Calculated properties

| Crystal | Symmetry | Case | Method | Result | observed |
|---|---|---|---|---|---|
| ordered Ta0.25Nb0.75Mo | No. 47 | - | HSE12s | density of states within about 0.2 eV of the Fermi level 0.552 states/eV per atom | - |
| Ru4ZrMg | No. 216 | under biaxial strain of +2% in the (001) plane | r2SCAN+D3(BJ)-ATM | density of states within about 0.2 eV of the Fermi level 1.044 states/eV per atom; energy relative to the unstrained cell 5.250 meV/atom; mean in-plane stress, positive in tension 2.781 GPa | - |
| D022-GaMn3 | - | - | TASK | density of states within about 0.2 eV of the Fermi level 0.412 states/eV per atom; mean Fermi velocity 4.334 10⁵ m/s; spin polarisation near the Fermi level 10.93 %; largest spin moment on one atom 3.948 μB | ordered moment = 3 μB (powder, for Mn, neutron diffraction) |
| Al5N2As3 | No. 44 | constrained to the Ga5N2As3 lattice | DFT (r2SCAN) | density of states within about 0.2 eV of the Fermi level 0.035 states/eV per atom | - |
| corundum-type V2O3 | - | under biaxial strain of -3.6% in the (10-10) plane | OFR2 | density of states within about 0.2 eV of the Fermi level 0.466 states/eV per atom; spin polarisation near the Fermi level 77.58 %; largest spin moment on one atom 1.861 μB | unstrained V2O3 (R-3c): ordered moment = 1.2 μB (for V) |
| L12 InNi3 | - | +2% [110] uniaxial strain, lateral dimensions fixed | DFT (r2SCAN) | density of states within about 0.2 eV of the Fermi level 0.698 states/eV per atom; mean Fermi velocity 2.915 10⁵ m/s; spin polarisation near the Fermi level -63.56 %; largest spin moment on one atom 0.367 μB; energy relative to the unstrained cell 4.441 meV/atom; uniaxial stress, positive in tension 5.414 GPa | - |
| CdPt4Ba | No. 216 | under biaxial strain of +2% in the (001) plane | AM05 | density of states within about 0.2 eV of the Fermi level 0.758 states/eV per atom; energy relative to the unstrained cell 8.169 meV/atom; mean in-plane stress, positive in tension 3.378 GPa | - |
| CuNi3 | No. 139 | - | TM | density of states within about 0.2 eV of the Fermi level 0.998 states/eV per atom; mean Fermi velocity 2.539 10⁵ m/s; spin polarisation near the Fermi level -64.90 %; largest spin moment on one atom 0.623 μB | - |